Calculated properties

[SevenNet-l3i5 (machine-learned potential)] Al2InAs3 [P3m1], +0.8% [0001] uniaxial strain: energy relative to the unstrained cell = 0.455 meV/atom, uniaxial stress, positive in tension = 0.705 GPa
[MACE-MPA-0 (machine-learned potential)] Hf2NbTi5Si8 [Pmm2], -1.2% biaxial strain in the (010) plane: energy relative to the unstrained cell = 1.439 meV/atom, mean in-plane stress, positive in tension = -1.232 GPa
[DFT-PBE] α-GaAsO4 [P3121], (0001) biaxial strain, ε∥ = +2%, ε⊥ = 0: energy relative to the unstrained cell = 1.853 meV/atom, mean in-plane stress, positive in tension = 1.329 GPa
[WC] NiCo [P4/mmm], +1.5% (001) biaxial strain: net moment = 1.11 μB per atom [expt.: unstrained Co0.5Ni0.5 (alloy, fcc, Fm-3m): saturation moment per atom 1.173 μB (298 K)]
[PBE+D3(BJ)] ordered In0.5Ga0.5P0.5Sb0.5 [P3m1], +1.2% (0001) biaxial strain: energy relative to the unstrained cell = 2.745 meV/atom, mean in-plane stress, positive in tension = 1.510 GPa
[DFT-PBE] Rb2MnTe2 [Ibam], at 4 GPa: net moment = 1.00 μB per atom
[PET-OMat-S (machine-learned potential)] half-Heusler NiTiSi (remark: without LO-TO splitting): top optical phonon = 334 cm⁻¹
[MS2] CO2 [P42/mnm] (remark: doubtful: it includes the strain energy of another functional's geometry): energy of formation = 0.24 eV per atom
[DFT-r2SCAN] NiPt2CoSi2 [R3m], at p = 5 GPa: volume = 13.3 Å³ per atom
[DFT-PBE] AlCuNi [P3m1]: energy of formation = -0.15 eV per atom
[rev-vdW-DF2] Mn2Sb2O5 [P-3m1], at p = 3 GPa (remark: doubtful: the average over energy may be far from the value at the Fermi level itself, and can even change the other way): density of states within about 0.2 eV of the Fermi level = 0.136 states/eV per atom, spin polarisation near the Fermi level = 57.71 %
[DFT-PBE] GeSi13 [R3m]: hole mass (harmonic mean over directions) = 0.222 m_e
[SevenNet-l3i5 (machine-learned potential)] GaInNAs [R3m], +2% [0001] uniaxial strain: volume = 19.8 Å³ per atom
[DFT-r2SCAN] PtSe2, 2D sheet (remark: without LO-TO splitting): top optical phonon = 232 cm⁻¹
[PBE+D3] Bi2Zn3S2Cl8 [C2/m] (remark: doubtful: it includes the strain energy of another functional's geometry): energy of formation = -0.99 eV per atom
[revTPSS] AlHfC2 [P4/mmm]: density of states within about 0.2 eV of the Fermi level = 0.584 states/eV per atom, mean Fermi velocity = 4.416 10⁵ m/s
[DFT-PBEsol] Al2Zn2O5 [P63/mmc]: computed band gap = 2.07 eV
[DFT-PBE] GeBiSbSe4 [I-4m2]: lattice constant a = 5.807 Å, lattice constant c = 11.39 Å, density = 6.221 g/cm³, mean distance to the nearest neighbour = 2.865 Å
[GFN1-xTB (tight binding)] zinc blende Sn0.5Ge0.5: volume = 28.3 Å³ per atom
[LDA (VWN)] Zr2TaNbN4 [Pmm2], +2% biaxial strain in the (001) plane, other dimensions held: computed band gap = 0.00 eV
[DFT-PBE] AlNi2As [Pmn21]: density = 6.717 g/cm³, mean distance to the nearest neighbour = 2.371 Å, lattice constant a = 3.532 Å, lattice constant b = 5.381 Å, lattice constant c = 5.704 Å, mean distance from the Al site to its 8 nearest neighbours = 2.552 Å
[GFN1-xTB (tight binding)] AlAs, +0.75% (001) biaxial strain: volume = 21.8 Å³ per atom [expt.: unstrained AlAs (F-43m): volume 22.67 Å³/atom (diffraction)]
[PBE0@PBE] YSeH [P-6m2]: computed smallest direct gap = 3.490 eV
[PET-OMat-S (machine-learned potential)] FeNi [P-6m2]: volume = 11.2 Å³ per atom [expt.: FeNi (P4/mmm): volume 11.49 Å³/atom (diffraction)]
[DFT-r2SCAN] CuRu [Pm-3m]: computed band gap = 0.00 eV
[DFT-PBEsol] ErNbMo4 [F-43m]: density = 10.09 g/cm³, mean distance to the nearest neighbour = 2.807 Å, lattice constant a = 7.513 Å, mean distance from the Er site to its 16 nearest neighbours = 3.149 Å
[DFT-PBEsol] InBAsSb [Pmm2], at p = 3 GPa: volume = 21.5 Å³ per atom
[DFT-PBEsol] ordered Cd0.25Mg0.5Zn0.25O [Amm2], +2.4% (001) biaxial strain: longest distance from Zn to its first shell of neighbours = 2.054 Å, strain normal to the (001) plane = -2.438 %
[PET-OMat-S (machine-learned potential)] Pt2OTe, 2D sheet (remark: without LO-TO splitting): top optical phonon = 306 cm⁻¹
[PET-MAD-S 1.6 (machine-learned potential)] ScPb2PTe6 [Fm-3m]: volume = 32.3 Å³ per atom
[DFT (LDA)] Ge3C2 [Imm2], at p = 4 GPa: density of states within about 0.2 eV of the Fermi level = 0.136 states/eV per atom
[optB88-vdW] ordered BaZr0.5Ti0.5O3 [P4/mmm], (001) biaxial strain, ε∥ = -2.25%, ε⊥ = 0: mean electron mass = 0.62 electron masses